First-principles data

* Cu4MnSe4 (space group I-42m), (001) surface, 11.1 Å film: DFT-PBEsol theoretical band gap 0.00 eV
* hafnium zirconium carbide Hf4ZrC5 (space group I4/m): SG4 theoretical band gap 0.00 eV
* intermetallic Mg4Pd5Au(110) surface (space group P4/mmm), 9.1-Å-thick slab: SG4 theoretical band gap 0.00 eV
* BaVSn2F8 (space group P-1): DFT-HSE06 theoretical band gap 1.88 eV
* lithium lanthanum oxide LiLaO2 (space group P4/nmm): DFT-HSE06 theoretical band gap 2.64 eV
* copper silver bismuth oxide CuAgBiO3 (space group Pc): AM05 (remark: doubtful: the gap is so narrow that the bands may be crossed or inverted) theoretical band gap 0.03 eV
* intermetallic Ba4SrAu(010) surface (space group P2_1/m), 16.7-Å-thick slab: HISS theoretical band gap 0.00 eV
* yttrium gallium iodide YGaI (space group P-3m1), two-dimensional crystal, 2 monolayers: rSCAN theoretical band gap 0.00 eV
* AsCo2PSr(100) surface (space group I4mm), 7.6-Å-thick slab: DFT-PBEsol theoretical band gap 0.00 eV
* B2CSe (space group I-42d): DFT-HSE06 theoretical band gap 1.59 eV
* vanadium telluride VTe4 (space group P4/mcc), (100) surface, 19.1-Å-thick slab: DFT-HSE06 theoretical band gap 0.00 eV
* Sr4MgIn3 (space group R-3m): DFT (LDA) theoretical band gap 0.00 eV
* yttrium indium oxide Y4In2O9 (space group Cm): DFT-PBEsol theoretical band gap 2.22 eV
* SrPd4Si2 (space group P42/mnm), (001) surface, 7.5 Å film: DFT-PBEsol theoretical band gap 0.00 eV
* intermetallic VCu2(101) surface (space group I4/mmm), 9.8-Å-thick slab: DFT-HSE06 theoretical band gap 0.00 eV
* AtCaF (space group P4/nmm), two-dimensional crystal, 2 monolayers: HSEsol theoretical band gap 3.92 eV
* CaClO (space group C2/m), two-dimensional crystal, 1-layer slab: v2-sregTM theoretical band gap 3.23 eV
* intermetallic RuIr(110) surface (space group I4_1/amd), 9.4-Å-thick slab: MS-PBEl theoretical band gap 0.00 eV
* lanthanum ruthenium iridium arsenide LaRuIrAs2 (space group I-4m2): r²SCAN+SOC theoretical band gap 0.00 eV
* Fr2MoOCl5 (space group I4mm): DFT-HSE06 theoretical band gap 2.73 eV
* AuAg4, (001) film, about 10 Å thick ({100} on the underlying cubic axes), with Pd for the outermost Ag: DFT-HSE06 theoretical band gap 0.00 eV
* aluminum(II) oxide (space group I4/mmm): WC theoretical band gap 2.64 eV
* GeN2SiV4(11-20) surface (space group P-6m2), 5.9-Å-thick slab: DFT-PBEsol theoretical band gap 0.00 eV
* BaH2TeO2F4 (space group Pmn21), (100) surface, 8.2 Å film: DFT-r2SCAN theoretical band gap 5.37 eV; vs expt.: bulk BaH2TeO2F4 (Pmn21): optical gap 5.9 eV
* IMgSbSe2(100) surface (space group C2/m), 6.6-Å-thick slab: GW (G0W0@PBEsol) theoretical band gap 2.36 eV
* As3GaIn3Sb (space group Pm): HISS+SOC theoretical band gap 0.45 eV
* Hf5Zr3N8O4 (space group Imm2): MS-B86bl theoretical band gap 1.99 eV
* Hf5S8Se2 (space group C2/m), two-dimensional crystal, 2 monolayers: HSE06+D3(BJ) theoretical band gap 1.78 eV; vs expt.: bulk HfS1.6Se0.4 (alloy, P-3m1): band gap 1.73 eV (300 K, optical absorption edge)
* barium oxide Ba3O (space group Cmme), (110) surface, 9.0-Å-thick slab: DFT-HSE06 theoretical band gap 0.00 eV
* Nb4NiPt (space group P4mm): DFT (LDA) theoretical band gap 0.00 eV
* intermetallic WNi3(0001) surface (space group P6_3/mmc), 4.2-Å-thick slab: PBEsol+DMFT theoretical band gap 0.00 eV
* InAl2As3 (space group Cc), (010) surface, 18.5 Å film: optB86b-vdW theoretical band gap 1.07 eV